DFT results

orthorhombic Cd3SeTe2 in Imm2 | r²SCAN | calculated minimum vertical band gap: 0.910 eV
orthorhombic O4SiTi in Cmmm, +2% uniaxial strain along [001], other dimensions held | PBE0 | calculated minimum vertical band gap: 3.340 eV
berndtite (S2Sn) in P-3m1, +1% biaxial strain in the (0001) plane | GW (G0W0@PBE) | calculated minimum vertical band gap: 2.317 eV; vs expt.: unstrained S2Sn (P-3m1): smallest direct gap = 2.88 eV (optical measurement)
monoclinic AlCu2InO4 in P2/m | PBE0 | calculated minimum vertical band gap: 3.409 eV
monoclinic Al3O6Sc in Cm, +1% biaxial strain in the (100) plane, other dimensions held | GGA-PBE | calculated minimum vertical band gap: 4.372 eV
Si2ZrO6 in Immm | HSE | calculated minimum vertical band gap: 3.673 eV
MoSe4W, ultrathin sheet, on the lattice of WMoS4 | HSE06@PBE | calculated minimum vertical band gap: 1.923 eV
rutile GeO2 in P42/mnm | GGA-PBE | calculated minimum vertical band gap: 1.201 eV; vs expt.: band gap = 4.68 eV (rutile)
rhombohedral GeO6Ti2Zn in R3, -3% biaxial strain in the (0001) plane | HSE03 | calculated minimum vertical band gap: 2.273 eV
ε-InSe in P-6m2 | RPBE+D3 | calculated minimum vertical band gap: 0.301 eV; vs expt.: band gap = 1.31 eV (4 K, near-band-edge photoluminescence peak)
HfSnF8 in P2 | HSE | calculated minimum vertical band gap: 6.260 eV
trigonal As2CaMg2 in P-3m1 | WC | calculated minimum vertical band gap: 1.579 eV
Zr3Si5C8 in P-4, +0.5% biaxial strain in the (100) plane | LDA | calculated minimum vertical band gap: 0.291 eV
rocksalt CaO in Fm-3m, at 6 GPa | GW (G0W0@PBE) | calculated minimum vertical band gap: 6.374 eV; vs expt.: CaO (NaCl type, Fm-3m) at ambient pressure: smallest direct gap = 6.88 eV (single crystal, 2 K, direct gap at X point)
hexagonal GaS, started as P63/mmc | r2SCAN+D3(BJ) | calculated minimum vertical band gap: 2.237 eV; vs expt.: smallest direct gap = 2.92 eV (modulated reflectance at room temperature)
rhombohedral Sb2SeTe2 in R3m, -0.8% biaxial strain in the (0001) plane | LDA | calculated minimum vertical band gap: 0.235 eV; vs expt.: unstrained Sb2SeTe2 (alloy, R-3m): band gap = 0.38 eV (4.2 K, infrared transmission)
rhombohedral LiNaNb2O6 in R3, +0.75% shear strain between [0001] and [11-20] | PBE0 | calculated minimum vertical band gap: 5.341 eV
GeSc2SeTe3 in Imm2, at 0.5 GPa | HSE | calculated minimum vertical band gap: 0.881 eV
Hf2TiO6 in P-3m1 | GGA-PBEsol | calculated minimum vertical band gap: 1.986 eV
trigonal BeCdClN in P3m1, at 5 GPa | GLLB-SC | calculated minimum vertical band gap: 1.645 eV
monoclinic Al8S3Se3Te2 in Cm, -2.25% biaxial strain in the (100) plane, other dimensions held | r2SCAN+D3(BJ) | calculated minimum vertical band gap: 1.200 eV
beta-cristobalite O2Si in I-42d, at 7.5 GPa | GW (G0W0@PBE) | calculated minimum vertical band gap: 9.479 eV; vs expt.: O2Si (P42/mnm) at ambient pressure: optical gap = 8.75 eV (single crystal, 290 K, optical absorption threshold)
cubic Al2BiLaO6 in Fm-3m | PBE0@PBE | calculated minimum vertical band gap: 4.462 eV
Mo4S7Se in Pm, -4.5% biaxial strain in the (001) plane | LDA (VWN) | calculated minimum vertical band gap: 0.958 eV